* Al<sub>2</sub>CuFe<sub>2</sub>Ga (No. 139): MVS (remark: doubtful) spin polarization near E<sub>F</sub> -64.68 %
* Al<sub>2</sub>Ba<sub>3</sub>GeSi (No. 12): DFT (r2SCAN) DOS within ~0.4 eV of E<sub>F</sub> 0.416 states/eV per atom, total energy with respect to the Imm2-ordered phase -0.235 meV per atom
* Y3HfO (Pm-3m): MS-PBEl DOS within ~0.2 eV of E<sub>F</sub> 1.239 states/eV per atom
* Rh<sub>2</sub>TaV<sub>5</sub> (No. 115), -1% (001) biaxial strain: DFT-PBEsol E(ε) − E(0) 4.431 meV per atom, mean biaxial stress (tension positive) -5.069 GPa
* Cr<sub>2</sub>U (No. 74): DFT (r2SCAN) (remark: without LO-TO splitting) ω<sub>max</sub>(Γ) 354 cm^-1
* Cu2ScAlSe4 (I-42m): DFT-PBEsol effective mass of electrons 0.93 m_0
* CrPtF6 (P-1), on the lattice of CuPtF6: DFT-PBEsol net magnetic moment μ 0.25 μ_B/atom
* CO<sub>2</sub> (No. 62), under 3 GPa: PET-MAD-S 1.6+D3(BJ) (machine-learned potential) cell volume per atom 11.8 Å³ per atom [lab value: CO2 (Pa-3) at ambient pressure: volume = 14.82 Å³/atom (150 K, diffraction)]